We ran r²SCAN, quasi-harmonic to first order on sulvanite-type Cu3TaS4 [P-43m] and found that its mean linear thermal expansion coefficient at 300 K from r2SCAN is 14.4 ×10⁻⁶ K⁻¹, its linear thermal expansivity α averaged from 300 K to 1000 K using the r2SCAN meta-GGA is 15.1 ×10⁻⁶ K⁻¹, its thermodynamic Gruneisen parameter γ_th at T = 300 K from the r2SCAN meta-GGA is 0.99 and its α_V B_T (300 K, r²SCAN) is 1.79 MPa/K.
When hexagonal GdF3 [P63/m] is calculated with r²SCAN, quasi-harmonic to first order, the mean linear thermal expansion coefficient at 300 K from r2SCAN is 12.8 ×10⁻⁶ K⁻¹, the linear thermal expansivity α averaged from 300 K to 1000 K using the r2SCAN meta-GGA is 14.0 ×10⁻⁶ K⁻¹, the thermodynamic Gruneisen parameter γ_th at T = 300 K from the r2SCAN meta-GGA is 1.00 and the α_V B_T (300 K, r²SCAN) is 2.53 MPa/K.
When YRu2B2 [Fddd] is calculated with r²SCAN, quasi-harmonic to first order, the mean linear thermal expansion coefficient at 300 K from r2SCAN is 5.2 ×10⁻⁶ K⁻¹, the linear thermal expansivity α averaged from 300 K to 1000 K using the r2SCAN meta-GGA is 6.3 ×10⁻⁶ K⁻¹, the thermodynamic Gruneisen parameter γ_th at T = 300 K from the r2SCAN meta-GGA is 1.25 and the α_V B_T (300 K, r²SCAN) is 2.93 MPa/K.
When orthorhombic RbAl3P6O20 [C2221] is calculated with r²SCAN, quasi-harmonic to first order, the mean linear thermal expansion coefficient at 300 K from r2SCAN is 6.7 ×10⁻⁶ K⁻¹, the linear thermal expansivity α averaged from 300 K to 1000 K using the r2SCAN meta-GGA is 8.3 ×10⁻⁶ K⁻¹, the thermodynamic Gruneisen parameter γ_th at T = 300 K from the r2SCAN meta-GGA is 0.62, the α_V B_T (300 K, r²SCAN) is 1.22 MPa/K, the α_a (300 K, r2SCAN) is 7.1 ×10⁻⁶ K⁻¹ and the r2SCAN lattice thermal expansion coefficient (1/b)(db/dT) at 300 K is 7.9 ×10⁻⁶ K⁻¹.
When Nb4SnB2S [P-6m2] is calculated with r²SCAN, quasi-harmonic to first order, the mean linear thermal expansion coefficient at 300 K from r2SCAN is 6.8 ×10⁻⁶ K⁻¹, the linear thermal expansivity α averaged from 300 K to 1000 K using the r2SCAN meta-GGA is 7.6 ×10⁻⁶ K⁻¹ and the thermodynamic Gruneisen parameter γ_th at T = 300 K from the r2SCAN meta-GGA is 1.54.
When hexagonal ScHTe [P-6m2] is calculated with r²SCAN, quasi-harmonic to first order, the mean linear thermal expansion coefficient at 300 K from r2SCAN is 14.6 ×10⁻⁶ K⁻¹, the linear thermal expansivity α averaged from 300 K to 1000 K using the r2SCAN meta-GGA is 17.0 ×10⁻⁶ K⁻¹ and the thermodynamic Gruneisen parameter γ_th at T = 300 K from the r2SCAN meta-GGA is 1.85.
We ran r²SCAN, quasi-harmonic to first order on AlB2-type TiB2 [P6/mmm] and found that its mean linear thermal expansion coefficient at 300 K from r2SCAN is 5.0 ×10⁻⁶ K⁻¹, its linear thermal expansivity α averaged from 300 K to 1000 K using the r2SCAN meta-GGA is 7.1 ×10⁻⁶ K⁻¹, its thermodynamic Gruneisen parameter γ_th at T = 300 K from the r2SCAN meta-GGA is 1.32, its α_a (300 K, r2SCAN) is 3.8 ×10⁻⁶ K⁻¹, its r2SCAN lattice thermal expansion coefficient (1/b)(db/dT) at 300 K is 3.8 ×10⁻⁶ K⁻¹ and its coefficient of linear thermal expansion parallel to c at 300 K from DFT with the r2SCAN functional is 7.4 ×10⁻⁶ K⁻¹. When it is measured, the linear thermal expansion coefficient is 7.8 10⁻⁶/K (mean coefficient), the linear thermal expansion coefficient is 5.9 10⁻⁶/K (in the basal plane, 300 K, high-temperature X-ray powder diffraction) and the linear thermal expansion coefficient is 8.6 10⁻⁶/K (hexagonal, along c, 298 to 1273 K).
We ran r²SCAN, quasi-harmonic to first order on rhombohedral Y2S3 [R-3c] and found that its mean linear thermal expansion coefficient at 300 K from r2SCAN is 6.5 ×10⁻⁶ K⁻¹, its linear thermal expansivity α averaged from 300 K to 1000 K using the r2SCAN meta-GGA is 7.0 ×10⁻⁶ K⁻¹ and its thermodynamic Gruneisen parameter γ_th at T = 300 K from the r2SCAN meta-GGA is 0.96.